Calculated properties

DFT (PBE) predicts that CsBi3Se5 (Pnma) has a calculated band gap E_g of 0.98 eV.

SCAN gives orthorhombic CsYZnSe3 (Cmcm) a unit-cell parameter a of 4.147 Å, a lattice parameter b of 16.019 Å and a c of 10.948 Å. When it is measured, a = 4.141, b = 15.815, c = 10.928 Å (153 K, diffraction, on the paper's own axes).

RPBE predicts that Yb2Ni12P7 (P-6) has a volume per atom of 12.7 Å³ per atom. As measured, it has a volume of 12.36 Å³/atom (diffraction).

OFR2 predicts that Ta2AlC MAX phase (P6_3/mmc) has a volume per atom of 14.2 Å³ per atom.

r2SCAN+D3 predicts that trigonal Cs3Bi2Br9 (P-3m1) has a formation energy from the elements of -1.43 eV atom⁻¹.

PBE+D3 predicts that rock-salt NaBr has a compression modulus of 23 GPa. In experiments on NaBr (Fm-3m), the bulk modulus is 19.6 GPa (single crystal, 298 K, from single-crystal elastic constants).

r2SCAN0 gives defect chalcopyrite HgIn2Se4 a formation energy from the elements of -0.69 eV atom⁻¹.

revPBE predicts that CdI2-type CoBr2 (remark: it relaxed far from the starting structure; from a calculation that gave no moduli) has a stiffness matrix element C11 of 40.4 GPa, a stiffness matrix element C12 of 14.0 GPa, a stiffness matrix element C13 of 0.1 GPa, a stiffness matrix element C33 of 0.3 GPa, a stiffness matrix element C44 of 0.0 GPa and a stiffness matrix element C66 of 13.2 GPa.

BEEF-vdW gives cubic Laves phase ZrFe2 a shear modulus (isotropic average) of 72.8 GPa, a Young's modulus (isotropic average) of 186 GPa, an aggregate Poisson's ratio of 0.278, a stiffness matrix element C11 of 218 GPa, a stiffness matrix element C12 of 100 GPa and a stiffness matrix element C13 of 100 GPa. In the lab, it shows a shear modulus of 75.6 GPa (longitudinal and transverse sound velocities), a Young's modulus of 186 GPa (polycrystal, sound velocities) and a Poisson's ratio of 0.26 (polycrystal, derived from the sound-velocity E and G of Okada et al.).

vdW-DF-cx predicts that fluorite-type PbF2 has a TO phonon wavenumber at the Brillouin zone centre of 112 1/cm. Experimentally, PbF2 (Fm-3m) has a zone-centre TO phonon of 102 cm⁻¹ (fluorite, 298 K).

LAK gives monoclinic Cu2O(SO4) (C2/m) a net magnetization of 0.12 Bohr magnetons per atom. In the lab, CuS0.5O2.5 (alloy, C2/m) shows a saturation moment per atom of 0.0575 μB (along b, 1.5 K, neutron diffraction).

r2SCAN+rVV10 predicts that cubic Ni2ZrAl (Fm-3m) has a Ni spin magnetic moment m_s of 0.00 μB.